{"formula": "LuCu7O12", "sg": "Im-3, #204", "xc": "r2SCAN+U", "largest atomic moment [μB]": 0.88, "magnetisation [T]": 0.00, "size of the spin polarisation at Fermi level [%]": 0.00, "lead of parallel spins over the best other order [meV per magnetic atom]": -157}
{"formula": "Al4Mo6O15", "sg": "R-3c, #167", "xc": "derived from the RPA on the spins' coupling (on r2SCAN+U's orbitals)", "lead of the best antiparallel order over parallel spins by the RPA [meV per magnetic atom]": 697}
{"formula": "CoSnWO6", "sg": "P-31c, #163", "xc": "r2SCAN+U+rVV10", "remark": "the magnetic order is undecided", "largest atomic moment [μB]": 2.61, "magnetisation [T]": 0.35, "lead of parallel spins over the best other order [meV per magnetic atom]": 0.0}
{"formula": "InMoN2", "sg": "P4_2/mmc, #131", "xc": "r²SCAN", "density [g/cm³]": 6.12, "energy above competing phases [meV/atom]": 341, "cohesive energy [eV/atom]": 4.43, "states at Fermi level [per eV per atom]": 0.41}
{"formula": "Sr2La2Fe8Ge3Si5", "sg": "P4mm", "xc": "r²SCAN", "shear modulus [GPa]": 58, "Young's modulus [GPa]": 142}
{"formula": "Co5Si3(10-11) surface", "sg": "P6_3/mcm, #193", "xc": "r²SCAN", "surface energy [J/m2]": 1.9}
{"formula": "ZnPtS2", "sg": "Pnnm", "xc": "r2SCAN+rVV10", "formation energy [eV/atom]": -0.6}
{"formula": "ZnW2O5", "sg": "P2_1, #4", "xc": "r²SCAN", "density [g/cm³]": 9.45, "energy above competing phases [meV/atom]": 61, "cohesive energy [eV/atom]": 5.90}
{"formula": "LaMg2H7", "sg": "P41212", "case": "(100) surface", "xc": "r²SCAN", "ionization potential [eV]": 5.2}
{"formula": "InGaGe2Te", "sg": "R3m, #160", "xc": "r2SCAN+rVV10", "density [g/cm³]": 5.87, "energy above competing phases [meV/atom]": 150, "cohesive energy [eV/atom]": 3.29, "states at Fermi level [per eV per atom]": 0.33}
{"formula": "TaMn7Ni8As8", "sg": "Pm, #6", "xc": "r²SCAN", "formation energy [eV/atom]": -0.4}
{"formula": "SrCu2O2", "sg": "I41/amd", "measured": "band gap 3.34 eV (polycrystal, spectroscopic ellipsometry), density 5.51 g/cm³ (single crystal, direct density measurement)", "xc": "r2SCANh", "calculated least direct gap [eV]": 2.91, "density [g/cm³]": 5.63, "energy above competing phases [meV/atom]": 18}